First-principles data

* MnCo₂Si₃ [Cmmm]: r2SCAN V/N 10.4 A^3/atom
* strontium oxide [P6₃/mmc]: r2SCAN self-trapping energy of the hole polaron 0.26 eV, self-trapped hole (STH) level above E_v 1.13 eV
* TiOF₂·2H₂O [P2₁]: HSE06 calculated band gap 4.76 eV
* SrLa₂Cu₂O₆ [I4/mmm]: r2SCAN V/N 13.3 A^3/atom
* TaO2F [P3121]: HSE06 calculated smallest direct gap 4.85 eV [measured: TaO2F (perovskite-type with empty A site, Pm-3m): band gap = 4.1 eV (powder, diffuse reflectance)]
* Lu₅Pd₂Cu₂ [I4/mmm], H interstitial (Hᵢ): r2SCAN change in the cell's net magnetic moment due to a single hydrogen interstitial 0.00 Bohr magnetons
* CdBeO₂ [I4̄2d]: r2SCAN E_f -2.01 eV per atom
* Sc₂HfC₂Br [P6₃/mmc]: r2SCAN E_f -1.17 eV per atom